Calculated properties

According to PBE+D3(BJ), a (10-10) film of AlAs (about 14 Å thick, with Sb for the outermost As) has a calculated Eg (direct) of 0.854 eV.
According to DFT (LDA), a (010)-oriented monoclinic ordered GeS0.5Te0.5 surface [Cm] (4.0-Å-thick slab) has a calculated Eg (direct) of 1.211 eV.
At the PW91 level, β-silicon nitride shows a calculated Eg (direct) of 4.489 eV. In experiments on Si3N4 (Fd-3m), the band gap is 4.85 eV (powder, soft X-ray emission and absorption).
At the HSE06@PBE level, monoclinic Tl3AsSe2S [Cm] shows a calculated Eg (direct) of 1.193 eV.
According to DFT (LDA), a (111)-oriented antifluorite potassium chloroplatinate surface (11.5-Å-thick slab) has a calculated Eg (direct) of 1.608 eV.
According to HSE06+D3(BJ), a two-dimensional (2D) nanosheet of trigonal AsI3 (arsenic(III) iodide) [P-31m] (layer number N = 1) (remark: doubtful: the k-points may have missed a band edge, or a crossing of bands) has a calculated Eg (direct) of 3.005 eV.
At the HSE06@PBE level, low cristobalite (silicon dioxide) shows a calculated Eg (direct) of 7.558 eV. When SiO2 (P42/mnm) is measured, the optical gap is 8.75 eV (single crystal, 290 K, optical absorption threshold).
At the LAK level, a (100)-oriented orthorhombic VNbO5 surface [Pmn21] (7.4-Å-thick slab) shows a calculated Eg (direct) of 2.545 eV.